DFT results

- Hf₃Zr₂NbN₆ (C2/m, #12): r²SCAN atomic volume 11.6 Å³/atom
- LiCaMgAlS₄ (Pc, #7): r²SCAN atomic volume 22.7 Å³/atom
- Pd₂Pt (P3̄m1, #164): optB86b-vdW atomic volume 15.0 Å³/atom
- ReRuOsB₆ (P3̄m1, #164): r²SCAN atomic volume 9.0 Å³/atom
- TiTa₃N₄ (Pm3̄m, #221): r²SCAN atomic volume 10.4 Å³/atom
- Ti₆Os₅Cd (P4/mmm, #123): r²SCAN atomic volume 15.2 Å³/atom
- ordered Ta₁.₅Nb₁.₅Sn (Amm2, #38): r²SCAN atomic volume 18.7 Å³/atom
- ZrSnN2 (R3m): r2SCANh atomic volume 16.6 Å³/atom
- Al₂SiO₅ (C2/c, #15): HSE atomic volume 8.4 Å³/atom; vs experiment: Al2SiO5 (P-1): volume = 9.17 Å³/atom (diffraction)
- RhBe₂ (I4/mmm, #139): r²SCAN atomic volume 9.9 Å³/atom
- CsRbCdSiSe₄ (I222, #23): r2SCAN+rVV10 atomic volume 30.0 Å³/atom
- Na₄CdP₂ (Cc, #9): r²SCAN atomic volume 21.2 Å³/atom
- Cr3BeN (Cmcm): r²SCAN atomic volume 10.2 Å³/atom
- Ca₃V₂O₈ (P2₁/c, #14): HSE atomic volume 17.5 Å³/atom
- Na₂ZnTiS₄ (I4̄, #82): r²SCAN atomic volume 23.9 Å³/atom
- α-MnS (Fm3̄m, #225): r2SCAN+rVV10 atomic volume 17.0 Å³/atom; vs experiment: volume = 17.82 Å³/atom (diffraction)
- TlBa₂NbO₆ (I4/m, #87): HSE atomic volume 14.8 Å³/atom
- Pd₇Zn₈ (Immm, #71): r²SCAN atomic volume 13.9 Å³/atom
- AgPa₃N₄S₂ (P3̄m1, #164): HSE atomic volume 16.3 Å³/atom
- LiZr₂Rh₂CuPbSn (R3m, #160): r2SCAN+rVV10 atomic volume 16.9 Å³/atom
- GaPHI (P3m1, #156): r2SCAN+rVV10 atomic volume 22.8 Å³/atom
- MgGe (Pnma, #62): r²SCAN atomic volume 19.9 Å³/atom
- Y₃IrO₆ (R3̄, #148): r²SCAN atomic volume 13.5 Å³/atom
- Y₃AlS₆ (Cmc2₁, #36): HSE06+D3 atomic volume 21.8 Å³/atom
- YPt (Cmcm, #63): r²SCAN atomic volume 22.1 Å³/atom
- Pd₂GaVO₄ (R3̄m, #166): r²SCAN atomic volume 11.3 Å³/atom
- CuGaTi2O6 (C2/m): r²SCAN atomic volume 12.7 Å³/atom
- ordered In₀.₅Ga₁₂.₅N₂ (R3̄m, #166): r²SCAN atomic volume 19.4 Å³/atom
- CsRbCd₃Te₄ (Ima2, #46): r2SCAN+rVV10 atomic volume 37.1 Å³/atom
- Cd₄InO₅ (I4/m, #87): GGA-PBEsol atomic volume 13.2 Å³/atom
- Rb₄Al₂O₅ (P2₁/c, #14): r²SCAN atomic volume 18.4 Å³/atom
- AgMgBeAlTe₄ (Pc, #7): HSE atomic volume 29.1 Å³/atom